First-principles data

fcc palladium
functional: PBE0
total magnetic moment per atom: 0.47 μ_B/atom

EuIrGe3 [I4mm, tetragonal]
functional: DFT (LDA)
remark: in its own antiferromagnetic order
total magnetic moment per atom: 0.00 μ_B/atom
measured: saturation moment per atom 1.4 μB (single crystal, in a saturating field, high-field magnetization)

Ba2YbTaO6 [Fm-3m, cubic]
functional: HSE06+D3
total magnetic moment per atom: 0.10 μ_B/atom

Th3P4-type La3S4
functional: MS2
total magnetic moment per atom: 0.00 μ_B/atom

calcite-type FeBO3 [R-3c]
functional: PBE0
remark: in its own antiferromagnetic order
total magnetic moment per atom: 0.00 μ_B/atom

gadolinium mononitride [Fm-3m, cubic]
functional: DFT-HSE06
total magnetic moment per atom: 3.50 μ_B/atom
measured: saturation moment per atom 3.3 μB (0 K)

rutile-type osmium dioxide
functional: LAK
remark: in its own antiferromagnetic order
total magnetic moment per atom: 0.00 μ_B/atom

B2 YRh [Pm-3m, cubic]
functional: revPBE
total magnetic moment per atom: 0.00 μ_B/atom

MnSiO3 [P21/c]
functional: DFT-r2SCAN
remark: in its own antiferromagnetic order
total magnetic moment per atom: 0.00 μ_B/atom

chromium trichloride [C2/m, monoclinic]
functional: revPBE
remark: it relaxed far from the starting structure
total magnetic moment per atom: 0.75 μ_B/atom
measured: CrCl3 (rhombohedral low-temperature phase, R-3): saturation moment per atom 0.75 μB (in a saturating field, 2 K, magnetization)

pyrite-type MnSe2 [Pa-3]
functional: RPBE
remark: in its own antiferromagnetic order
total magnetic moment per atom: 0.00 μ_B/atom
measured: MnSe2 (P-3m1): saturation moment per atom 1.3 μB (monolayer, film, approximate, MBE-grown on GaSe-seeded GaAs)

SmRh2 [Fd-3m]
functional: DFT (LDA)
remark: 4f moments left out
total magnetic moment per atom: 0.00 μ_B/atom
measured: saturation moment per atom 0.177 μB (cubic Laves)

Magnéli phase tetravanadium heptoxide
functional: DFT-r2SCAN
total magnetic moment per atom: 0.55 μ_B/atom

Ba3NiSb2O9 [P63mc, hexagonal]
functional: r²SCAN+rVV10
remark: in its own antiferromagnetic order
total magnetic moment per atom: 0.00 μ_B/atom

ferric oxychloride [Pmmn, orthorhombic]
functional: rev-vdW-DF2
remark: in its own antiferromagnetic order
total magnetic moment per atom: 0.00 μ_B/atom

gadolinium dicarbide [I4/mmm, tetragonal]
functional: rVV10
remark: in its own antiferromagnetic order
total magnetic moment per atom: 0.00 μ_B/atom